Task: estimate the r2SCAN result for Sn substituting for Ga (site 1 of 2) in AlInGa2O6 in R3 (1 in 8).
Answer: a 5.107 angstrom, c lattice constant 13.77 angstrom, average of the 6 shortest interatomic distances from the doping site 2.129 angstrom and relative variation of the volume per atom 2.890 %

Task: estimate the PBE+D3(BJ) result for Nb2CS2 in R-3m.
Answer: a 3.251 angstrom, c lattice constant 24.98 angstrom, mass density 5.707 g/cc, mean nearest-neighbour (NN) spacing 2.327 angstrom and mean layer spacing 8.327 angstrom
When Nb2CS2 (R-3m) is measured, a = 3.274, c = 25.465 Å (diffraction).

Task: estimate the PBEsol result for nitrogen substituting for carbon in anti-CdI2-type Ta2C (substitution level 1/9).
Answer: a 3.095 angstrom, c lattice constant 4.915 angstrom, average of the 6 shortest interatomic distances from the doping site 2.176 angstrom and relative variation of the volume per atom -0.258 %

Task: estimate the LDA result for Se in C2.
Answer: a 6.798 angstrom, lattice constant b 3.927 angstrom, c lattice constant 5.126 angstrom, mass density 5.750 g/cc, mean nearest-neighbour (NN) spacing 2.446 angstrom and average nearest-neighbor distance around Se (CN = 2) 2.447 angstrom
Experimentally, Se (metallic, P3121) has a density of 4.79 g/cm³ (298 K).

Q: What does PBEsol give for Ge substituting for Sb in CuMnSb in I-4m2 (1 in 8)?
A: The a is 4.230 angstrom, the c lattice constant is 5.845 angstrom, the average of the 4 shortest interatomic distances from the doping site is 2.497 angstrom and the relative variation of the volume per atom is -1.975 %.

Task: estimate the PBE result for B substituting for P (site 1 of 2) in Mn2P in P-62m (1 in 9).
Answer: a 6.028 angstrom, c lattice constant 3.240 angstrom, average of the 9 shortest interatomic distances from the doping site 2.285 angstrom and relative variation of the volume per atom -1.966 %

Q: What does PBEsol give for Sb substituting for Ti in HfZr2TiO8 in I-4 (1 in 4)?
A: The a is 5.033 angstrom, the c lattice constant is 10.38 angstrom, the average of the 4 shortest interatomic distances from the doping site is 2.026 angstrom and the relative variation of the volume per atom is 1.072 %.

Task: estimate the rev-vdW-DF2 result for indium substituting for zinc in ZnSiPAs in R3m (substitution level 1/7).
Answer: a 3.931 angstrom, c lattice constant 19.01 angstrom, average of the 4 shortest interatomic distances from the doping site 2.561 angstrom and relative variation of the volume per atom 2.588 %

Task: estimate the r2SCAN result for Ca3CdO4 in Cmmm.
Answer: a 6.737 angstrom, lattice constant b 9.565 angstrom and c lattice constant 3.394 angstrom

Task: estimate the PBE result for Ga3AlAs2Sb2 in R3m.
Answer: a 4.244 angstrom and c lattice constant 41.46 angstrom

Q: What does PBEsol give for CoPdSi2 in P21?
A: The a is 4.589 angstrom, the lattice constant b is 4.610 angstrom, the c lattice constant is 4.603 angstrom, the mass density is 7.558 g/cc, the mean nearest-neighbour (NN) spacing is 2.378 angstrom and the lattice angle β of the conventional cell is 91.82 degrees.

Task: estimate the PBE result for zinc substituting for lithium in LiNbO3-type LiTaO3 (substitution level 1/8).
Answer: a 5.214 angstrom, c lattice constant 13.96 angstrom, average of the 6 shortest interatomic distances from the doping site 2.206 angstrom and relative variation of the volume per atom 1.039 %

Q: What does PBE give for indium substituting for gallium (next to 4 As) in Ga3As2Sb in I-4m2 (substitution level 1/15)?
A: The a is 4.200 angstrom, the c lattice constant is 17.91 angstrom, the average of the 4 shortest interatomic distances from the doping site is 2.664 angstrom and the relative variation of the volume per atom is 1.317 %.

Task: estimate the PBE result for wurtzite GaN in P63mc.
Answer: a 3.220 angstrom and c lattice constant 5.246 angstrom
In the lab, it shows a = 3.189, c = 5.186 Å (wurtzite, single crystal, 5e+19 carriers per cm³, 298 K, platelets grown at high pressure, high free-electron concentration, X-ray diffraction).

Q: What does PBEsol give for silicon substituting for gallium (site 2 of 3) in ordered Ga1.5Al0.5O3 in R3 (substitution level 1/12)?
A: The a is 4.947 angstrom, the c lattice constant is 13.39 angstrom, the average of the 6 shortest interatomic distances from the doping site is 1.831 angstrom and the relative variation of the volume per atom is 0.356 %.

Q: What does PBEsol give for Na4MgAu in I422?
A: The a is 7.846 angstrom and the c lattice constant is 5.402 angstrom.